Task: estimate the TPSS result for In2O3 in P63/mmc.
Answer: computed smallest valence-to-conduction band gap at the same k-point 1.055 eV
In experiments on In2O3 (cubic, Ia-3), the band gap is 2.8 eV.

Task: estimate the MS2 result for RhAsSe in P2₁3, cubic.
Answer: computed smallest valence-to-conduction band gap at the same k-point 1.544 eV

Task: estimate the PBEsol result for ZnMgI₂ in P6₃/mmc, hexagonal.
Answer: computed smallest valence-to-conduction band gap at the same k-point 2.174 eV

Q: What does r²SCAN+SOC give for Ge₃Si₁₁ in R3m, rhombohedral (uniaxially strained by +1.6% along [11̄00])?
A: The computed smallest valence-to-conduction band gap at the same k-point is 1.334 eV.

Task: estimate the HISS+SOC result for AgBaP in I4₁md, tetragonal.
Answer: computed smallest valence-to-conduction band gap at the same k-point 1.120 eV

Task: estimate the EV93 result for tetragonal rutile tin dioxide (biaxial ε_∥ = +3.6%, (110) plane).
Answer: computed smallest valence-to-conduction band gap at the same k-point 0.792 eV
As measured, unstrained SnO2 (tetragonal, P42/mnm) has a band gap of 3.6 eV.

Task: estimate the SCAN result for NaLiSe in P4/nmm.
Answer: computed smallest valence-to-conduction band gap at the same k-point 3.144 eV

Q: What does LDA give for TlAuYLi in F4̄3m, cubic (remark: doubtful: the gap is so narrow that the bands may be crossed or inverted)?
A: The computed smallest valence-to-conduction band gap at the same k-point is 1.104 eV.

Q: What does LAK give for K₂CsBr₃ in Immm, orthorhombic?
A: The computed smallest valence-to-conduction band gap at the same k-point is 4.774 eV.

Task: estimate the SCAN result for Zn₂Hg₂MgSe₅ in I4̄m2, tetragonal.
Answer: computed smallest valence-to-conduction band gap at the same k-point 0.468 eV

Task: estimate the HISS result for Zn₄Mg₃O₇ in R3m, rhombohedral (biaxial ε_∥ = +1%, (0001) plane).
Answer: computed smallest valence-to-conduction band gap at the same k-point 3.875 eV

Task: estimate the HSE06 result for Zn₇CdSe₂Te₆ in Pmm2, orthorhombic (biaxial ε_∥ = -0.8%, (010) plane).
Answer: computed smallest valence-to-conduction band gap at the same k-point 1.910 eV

Task: estimate the LDA result for Bi4P2S3 in P-3m1 (on the lattice of Bi4As2S3).
Answer: computed smallest valence-to-conduction band gap at the same k-point 0.861 eV

Task: estimate the EV93 result for TiCaN₂ in R3̄m, rhombohedral (using the CaHfN₂ cell parameters).
Answer: computed smallest valence-to-conduction band gap at the same k-point 1.193 eV

Q: What does HSE06 give for scandium tantalate in Pnc2, orthorhombic?
A: The computed smallest valence-to-conduction band gap at the same k-point is 5.293 eV.

Task: estimate the HSE06 result for Sn₂ZnBeSb₃P in P1, triclinic.
Answer: computed smallest valence-to-conduction band gap at the same k-point 0.826 eV and m_h* (harmonic average over directions) 0.124 m0

Q: What does rVV10 give for GaClBr₂ in P1, triclinic?
A: The computed smallest valence-to-conduction band gap at the same k-point is 2.219 eV.

Q: What does HSE06 give for Ag2MgGeS2Te2 in Fmm2?
A: The computed smallest valence-to-conduction band gap at the same k-point is 0.849 eV.

Q: What does HSE12s give for SbInO3 in R3c (remark: doubtful)?
A: The computed smallest valence-to-conduction band gap at the same k-point is 4.877 eV.

Task: estimate the DD-r²SCANH result for cubic Cs2NaAlF6 in Fm-3m.
Answer: computed smallest valence-to-conduction band gap at the same k-point 12.58 eV

Task: estimate the WC result for SnAgNaMgS₄ in I4̄, tetragonal (uniaxially strained by +2.4% along [001]).
Answer: computed smallest valence-to-conduction band gap at the same k-point 1.399 eV

Task: estimate the HSE06 result for magnesium cyanamide in I4̄2d, tetragonal.
Answer: computed smallest valence-to-conduction band gap at the same k-point 5.697 eV

Q: What does HSE06 give for tantalum pentoxide in Cmmm, orthorhombic?
A: The computed smallest valence-to-conduction band gap at the same k-point is 4.145 eV.
Experiment gives Ta2O5 (Amm2) a band gap of 4.0 eV (powder, diffuse reflectance).

Q: What does PBEsol give for calcium monophosphide in P6̄m2, hexagonal?
A: The computed smallest valence-to-conduction band gap at the same k-point is 1.004 eV.

Task: estimate the LDA result for AuAg₃Se₂ in R32, rhombohedral.
Answer: computed smallest valence-to-conduction band gap at the same k-point 1.113 eV
In the lab, AuAg3Se2 (I4132) shows a band gap of 0.9 eV (powder, diffuse reflectance).

Q: What does r2SCAN give for SrZnOTe in P63mc?
A: The computed smallest valence-to-conduction band gap at the same k-point is 2.476 eV.

Task: estimate the r2SCAN result for distrontium germanide in Fm3̄m, cubic (uniaxially strained by -1% along [111]).
Answer: computed smallest valence-to-conduction band gap at the same k-point 0.528 eV

Task: estimate the HSE06 result for LuBS₃ in C2/m, monoclinic (using the LaBS₃ cell parameters).
Answer: computed smallest valence-to-conduction band gap at the same k-point 3.106 eV

Q: What does SOGGA11-X give for GaAlCdSe₃Te in P1, triclinic (+3% (100) biaxial strain, out-of-plane dimension fixed)?
A: The computed smallest valence-to-conduction band gap at the same k-point is 3.945 eV.

Task: estimate the HISS result for Ge₄SeTe₃ in Cmmm, orthorhombic.
Answer: computed smallest valence-to-conduction band gap at the same k-point 0.263 eV

Task: estimate the DD-RSH-CAM result for rhombohedral alite (tricalcium silicate).
Answer: computed smallest valence-to-conduction band gap at the same k-point 6.731 eV

Q: What does LAK give for CdGePAs in I2₁2₁2₁, orthorhombic?
A: The computed smallest valence-to-conduction band gap at the same k-point is 1.079 eV.